First-principles data

| Compound | Symmetry | Case | observed | Method | Atomic volume [Å3/atom] |
|---|---|---|---|---|---|
| Cu5AgNi | R3m | (0001) in-plane biaxial strain of -1% | - | SevenNet-l3i5 (machine-learned potential) | 12.6 |
| In2K3Br5 | I4/mmm | - | - | r2SCAN | 36.2 |
| Ag3ZnTi4Zr4 | I4mm | - | - | rVV10 | 19.3 |
| Sn3As4 | P-43m | at 3 GPa | - | LDA | 24.7 |
| scrutinyite (PbO2) | - | - | volume = 13.49 Å³/atom (diffraction) | PET-OMAD-S (machine-learned potential) | 13.8 |
| Mn2HfP2 | I4/mmm | - | - | vdW-DF3-opt2 | 13.0 |
| ZrNiGe4 | P4/mmm | - | - | PET-OMat-S (machine-learned potential) | 18.1 |
| PbPd7 | Fm-3m | at 6 GPa | - | HSE06 | 15.3 |
| InNi2Y2 | Immm | - | - | PBEsol | 19.3 |
| Sr2Cu2ZrSe5 | C2/m | +3% uniaxial strain along [010] | - | r2SCAN | 23.8 |
| La2Li3AlSn4 | P-4m2 | - | - | PET-OMAD-S (machine-learned potential) | 22.6 |
| HgCd3Se2Te2 | Amm2 | - | - | Stillinger-Weber (force field) | 30.8 |